RhRu3 (P-6m2) was studied in DFT-PBE, where its unit cell dimension a equals 2.722 Å, its c equals 8.628 Å, its density equals 12.18 g/cc, its average nearest-neighbor distance equals 2.650 Å, its shortest bond length from Rh to its first coordination sphere equals 2.707 Å and its longest center-to-vertex distance in the Rh coordination polyhedron equals 2.722 Å.
Au3Cu4 (Imm2) (+1% biaxial strain in the (001) plane) was studied in DFT-PBEsol, where its unit cell dimension a equals 2.796 Å, its b lattice parameter equals 3.508 Å, its c equals 19.86 Å, its density equals 14.40 g/cc, its average nearest-neighbor distance equals 2.581 Å and its shortest bond length from Cu to its first coordination sphere equals 2.457 Å.
Sn4S5Se3 (P3m1) ((0001) plane strained biaxially by +3%) was studied in PBE+D3(BJ), where its unit cell dimension a equals 3.838 Å, its c equals 22.96 Å, its density equals 4.946 g/cc, its average nearest-neighbor distance equals 2.662 Å, its shortest bond length from Se to its first coordination sphere equals 2.719 Å and its longest center-to-vertex distance in the Se coordination polyhedron equals 2.729 Å.
Sn4Au2NiCo (C2/m) ((001) plane strained biaxially by -1.5%) was studied in DFT-r2SCAN, where its unit cell dimension a equals 12.55 Å, its b lattice parameter equals 4.059 Å, its c equals 7.215 Å, its density equals 10.67 g/cc, its average nearest-neighbor distance equals 2.595 Å and its shortest bond length from Co to its first coordination sphere equals 2.584 Å.
Within DFT-PBEsol, GaInCu2Te4 (I-4) is found to have a unit cell dimension a of 6.077 Å, a c of 12.18 Å, a density of 6.070 g/cc, an average nearest-neighbor distance of 2.590 Å, a shortest bond length from Te to its first coordination sphere of 2.542 Å and a longest center-to-vertex distance in the Te coordination polyhedron of 2.795 Å.
Ba2Sn (Pnma) (+3% uniaxial strain along [001]) was studied in DFT-PBE, where its unit cell dimension a equals 8.724 Å, its b lattice parameter equals 5.647 Å, its c equals 11.04 Å, its density equals 4.806 g/cc, its average nearest-neighbor distance equals 3.609 Å and its shortest bond length from Ba to its first coordination sphere equals 3.570 Å.
Within PBE+D3(BJ), TaGaAs2Br2 (Pm) (under 1 GPa pressure) is found to have a unit cell dimension a of 5.776 Å, a b lattice parameter of 3.573 Å, a c of 6.498 Å, a density of 6.958 g/cc, an average nearest-neighbor distance of 2.587 Å and a shortest bond length from Ta to its first coordination sphere of 2.541 Å.
NiCoFe (P3m1) (-2% [0001] uniaxial strain) was studied in DFT-PBEsol, where its unit cell dimension a equals 2.470 Å, its c equals 5.975 Å, its density equals 9.123 g/cc, its average nearest-neighbor distance equals 2.444 Å, its shortest bond length from Co to its first coordination sphere equals 2.440 Å and its longest center-to-vertex distance in the Co coordination polyhedron equals 2.470 Å.
Within DFT (LDA), Cd3MgO4 (P3m1) (-0.5% [0001] uniaxial strain) is found to have a unit cell dimension a of 3.472 Å, a c of 11.26 Å, a density of 6.008 g/cc, an average nearest-neighbor distance of 2.085 Å, a shortest bond length from Cd to its first coordination sphere of 2.150 Å and a longest center-to-vertex distance in the Cd coordination polyhedron of 2.181 Å.
Within DFT-PBE, NiZr5Sb9 (P4/n) is found to have a unit cell dimension a of 8.913 Å and a c of 8.792 Å.
Within PBE+D3(BJ), Hf3SSe5 (P3m1) (under 4 GPa pressure) is found to have a unit cell dimension a of 3.624 Å, a c of 17.25 Å, a density of 8.147 g/cc, an average nearest-neighbor distance of 2.611 Å, a shortest bond length from Se to its first coordination sphere of 2.635 Å and a longest center-to-vertex distance in the Se coordination polyhedron of 2.649 Å.
TiHf4C2N3 (R3m) (-0.75% [0001] uniaxial strain) was studied in DFT-r2SCAN, where its unit cell dimension a equals 3.214 Å, its c equals 38.65 Å, its density equals 11.93 g/cc, its average nearest-neighbor distance equals 2.237 Å, its shortest bond length from Ti to its first coordination sphere equals 2.187 Å and its longest center-to-vertex distance in the Ti coordination polyhedron equals 2.215 Å.
Within rev-vdW-DF2, Ge3Sn2C3 (P3m1) (under 2 GPa pressure) is found to have a unit cell dimension a of 2.976 Å, a c of 16.50 Å, a density of 6.445 g/cc, an average nearest-neighbor distance of 2.049 Å, a shortest bond length from Sn to its first coordination sphere of 2.210 Å and a longest center-to-vertex distance in the Sn coordination polyhedron of 2.976 Å.
AlInCu2O4 (P2/m) was studied in DFT-PBEsol, where its unit cell dimension a equals 5.409 Å, its b lattice parameter equals 3.060 Å, its c equals 5.970 Å, its density equals 5.881 g/cc, its average nearest-neighbor distance equals 1.884 Å and its lattice angle β of the conventional cell equals 108.0 deg.
Cd2AsCl (R3m) ((0001) plane strained biaxially by +2.4%) was studied in DFT-PBEsol, where its unit cell dimension a equals 4.509 Å, its c equals 19.98 Å, its density equals 4.748 g/cc, its average nearest-neighbor distance equals 2.615 Å, its shortest bond length from As to its first coordination sphere equals 2.527 Å and its longest center-to-vertex distance in the As coordination polyhedron equals 2.608 Å.
Experiment gives unstrained Mn2Sb (P4/nmm) a density of 7 g/cm³. Experiment gives unstrained Mn2Sb (tetragonal Cu2Sb-type, P4/nmm) a = 4.077, c = 6.543 Å (powder, 300 K, XRD Rietveld refinement). Cu2Sb-type dimanganese antimonide (+1.5% [001] uniaxial strain) was studied in DFT-PBE, where its unit cell dimension a equals 3.890 Å, its c equals 6.560 Å, its density equals 7.749 g/cc, its average nearest-neighbor distance equals 2.683 Å, its shortest bond length from Sb to its first coordination sphere equals 2.756 Å and its longest center-to-vertex distance in the Sb coordination polyhedron equals 2.798 Å.
In experiments on Cr3Se4 (C2/m), b = 3.607 Å (diffraction, on the paper's own axes). In experiments on unstrained Cr3Se4 (monoclinic, NiAs-related, C2/m), the density is 5.818 g/cm³ (X-ray density, X-ray diffraction). monoclinic Cr3Se4 (C2/m) (-0.8% uniaxial strain along [010]) was studied in DFT-PBE, where its unit cell dimension a equals 13.35 Å, its b lattice parameter equals 3.644 Å, its c equals 6.446 Å, its density equals 5.617 g/cc, its average nearest-neighbor distance equals 2.546 Å and its shortest bond length from Se to its first coordination sphere equals 2.500 Å.
Within r2SCAN+D3(BJ), HfWS3Te (P3m1) (under 2 GPa pressure) is found to have a unit cell dimension a of 3.456 Å, a c of 12.09 Å, a density of 7.788 g/cc, an average nearest-neighbor distance of 2.517 Å, a shortest bond length from Te to its first coordination sphere of 2.849 Å and a longest center-to-vertex distance in the Te coordination polyhedron of 2.849 Å.
Within DFT-r2SCAN, Ti2ZrN3 (C2/m) ((010) plane strained biaxially by -2.4%) is found to have a unit cell dimension a of 13.19 Å, a b lattice parameter of 3.143 Å, a c of 6.032 Å, a density of 6.255 g/cc, an average nearest-neighbor distance of 2.095 Å and a shortest bond length from N to its first coordination sphere of 2.077 Å.
Within DFT-r2SCAN, Ti2NbHfO8 (Pmmm) ((001) plane strained biaxially by -1%) is found to have a unit cell dimension a of 3.020 Å, a b lattice parameter of 6.585 Å, a c of 6.712 Å, a density of 6.161 g/cc, an average nearest-neighbor distance of 1.983 Å and a shortest bond length from O to its first coordination sphere of 1.954 Å.
Within DFT-PBE, MoWGe2Si2 (P4mm) is found to have a unit cell dimension a of 3.283 Å, a c of 8.081 Å, a density of 9.177 g/cc and an average nearest-neighbor distance of 2.642 Å.
NbHf5N6 (C2/m) ((001) plane strained biaxially by -0.75%) was studied in DFT-PBE, where its unit cell dimension a equals 13.83 Å, its b lattice parameter equals 3.171 Å, its c equals 6.420 Å, its density equals 12.94 g/cc, its average nearest-neighbor distance equals 2.225 Å and its shortest bond length from Nb to its first coordination sphere equals 2.287 Å.
In experiments on GeSe (Fm-3m), a = 5.73 Å (high-temperature cubic B1). In experiments on GeSe (orthorhombic, Pnma), the density is 5.52 g/cm³. rock-salt germanium selenide (Fm-3m) was studied in DFT-PBEsol, where its unit cell dimension a equals 5.558 Å, its density equals 5.865 g/cc and its average nearest-neighbor distance equals 2.779 Å.
Within DFT-PBE, Ga8Ni4Y (I4/mmm) is found to have a unit cell dimension a of 8.598 Å and a c of 5.160 Å.
GaInBSb3 (Cm) was studied in DFT-PBE, where its unit cell dimension a equals 22.84 Å, its b lattice parameter equals 4.197 Å, its c equals 6.890 Å, its density equals 5.638 g/cc, its average nearest-neighbor distance equals 2.519 Å and its lattice angle β of the conventional cell equals 90.12 deg.
Experimentally, unstrained AlBaSiH (P3m1) has a = 4.309 Å (powder). AlBaSiH (P3m1) ((0001) plane strained biaxially by -2.4%) was studied in DFT-PBEsol, where its unit cell dimension a equals 4.196 Å, its c equals 5.176 Å, its density equals 4.069 g/cc, its average nearest-neighbor distance equals 2.114 Å, its shortest bond length from H to its first coordination sphere equals 1.746 Å and its longest center-to-vertex distance in the H coordination polyhedron equals 1.746 Å.
Ga5As3Sb2 (R3m) ((11-20) plane strained biaxially by +1.2%) was studied in DFT-PBEsol, where its unit cell dimension a equals 4.171 Å, its c equals 51.15 Å, its density equals 5.335 g/cc, its average nearest-neighbor distance equals 2.513 Å, its shortest bond length from As to its first coordination sphere equals 2.461 Å and its longest center-to-vertex distance in the As coordination polyhedron equals 2.530 Å.
Within DFT-PBEsol, TiCuRbN2 (P-4m2) (+0.75% [001] uniaxial strain) is found to have a unit cell dimension a of 3.561 Å, a c of 6.468 Å, a density of 4.553 g/cc, an average nearest-neighbor distance of 2.190 Å, a shortest bond length from Cu to its first coordination sphere of 2.011 Å and a longest center-to-vertex distance in the Cu coordination polyhedron of 2.011 Å.
Within DFT-PBE, AlGaAsSb (R3m) is found to have a unit cell dimension a of 4.223 Å, a c of 20.76 Å, a density of 4.559 g/cc, an average nearest-neighbor distance of 2.547 Å, a shortest bond length from Al to its first coordination sphere of 2.550 Å and a longest center-to-vertex distance in the Al coordination polyhedron of 2.691 Å.
Zr2Hf3S10 (C2/m) (-1% [010] uniaxial strain) was studied in PBE+D3(BJ), where its unit cell dimension a equals 31.34 Å, its b lattice parameter equals 3.578 Å, its c equals 5.748 Å, its density equals 5.352 g/cc, its average nearest-neighbor distance equals 2.535 Å and its shortest bond length from Zr to its first coordination sphere equals 2.549 Å.
Pd4Y3 (R-3) (+4.5% [0001] uniaxial strain) was studied in DFT-r2SCAN, where its unit cell dimension a equals 13.01 Å, its c equals 5.991 Å, its density equals 7.860 g/cc, its average nearest-neighbor distance equals 2.850 Å, its shortest bond length from Y to its first coordination sphere equals 2.837 Å and its longest center-to-vertex distance in the Y coordination polyhedron equals 3.463 Å.
Within PBE+U, manganese tetraborate (Pmn21) is found to have a unit cell dimension a of 10.74 Å, a b lattice parameter of 4.413 Å and a c of 4.219 Å.